LDA run on B1 hafnium nitride finished: c44 = 126.3 GPa, Poisson's ratio (Voigt–Reuss–Hill average) = 0.258, longitudinal wave velocity of the polycrystalline aggregate = 6.136 km s⁻¹, polycrystalline shear wave velocity = 3.505 km s⁻¹, Debye temperature derived from elastic moduli = 519.5 K [experiment: C44 150 GPa (295 K, neutron scattering), Poisson's ratio 0.25 (cubic), Debye temperature 291 K (NaCl type, 298 K, diffraction, X-ray Debye-Waller factors)]
vdW-DF-cx run on YAlO3 (space group P3m1), pressure: 6 GPa finished: calculated direct band gap = 3.387 eV
PET-OMat-S (machine-learned potential) run on VW3Si8 (space group C2/m) finished: formation energy per atom = -0.36 eV atom⁻¹
rVV10 run on GePS3 (space group Pc) finished: formation energy per atom = -0.38 eV atom⁻¹
RPBE+D3 run on BiSb3Te6, sheet, +2% biaxial strain in its plane finished: directionally averaged hole effective mass (harmonic mean) = 0.564 m_e
r2SCAN run on MnFeAu2 (space group Pmmm) finished: magnetic moment per atom = 0.00 Bohr magnetons per atom
PBEsol run on AlScY2O6 (space group P4/mmm) finished: Debye temperature derived from elastic moduli = 692.3 K
LDA run on L10 CuNi, biaxially strained by -1.6% in the (001) plane (remark: doubtful) finished: density of states N(E) averaged over approximately EF ± 0.2 eV = 1.030 states/eV per atom
PBEsol run on CuSeO4 (copper selenate) (space group Cmcm), +1.5% [100] uniaxial strain finished: unit cell dimension a = 5.578 angstrom, unit-cell edge length b = 7.987 angstrom, unit cell dimension c = 6.449 angstrom, ρ = 4.774 g/cm³, average nearest-neighbour interatomic distance = 1.721 angstrom, smallest first-neighbour distance of oxygen = 1.663 angstrom
PBEsol run on Pd6PtCo7 (space group P4/mmm), pressure: 8 GPa finished: atomic volume = 12.3 A^3/atom
PBE run on GaS (gallium(II) sulfide), sheet, biaxial in-plane strain ε = +1.2% finished: average nearest-neighbour interatomic distance = 2.387 angstrom, vertical height h between the lowest and highest atoms = 4.609 angstrom, smallest first-neighbour distance of gallium = 2.387 angstrom, longest Ga–neighbour distance in the first coordination sphere = 2.473 angstrom
LDA run on MoGaAs (space group I4mm) finished: density of states N(E) averaged over approximately EF ± 0.2 eV = 0.231 states/eV per atom, avg. Fermi velocity vF = 3.627 10⁵ m/s
PBE run on matlockite (PbFCl) (space group P4/nmm), -3% [001] uniaxial strain finished: strain energy per atom = 1.899 meV per atom, stress along the uniaxial loading direction (positive for tension) = -0.997 GPa
PBE run on ZrSnN2 (space group Ima2) finished: directionally averaged hole effective mass (harmonic mean) = 0.584 m_e
PET-OMat-S (machine-learned potential) run on WTiNb2Ta2N6 (space group P-6) finished: isotropic shear modulus μ (Hill approximation) = 156.0 GPa, Young's modulus E in the Hill approximation = 395.0 GPa, c11 = 468.8 GPa, c12 = 211.9 GPa, c13 = 149.6 GPa, c33 = 571.3 GPa
PBE run on SnSiC2 (space group P3m1) finished: lowest zone-center optical phonon frequency (negative if imaginary) = 87.51 cm^-1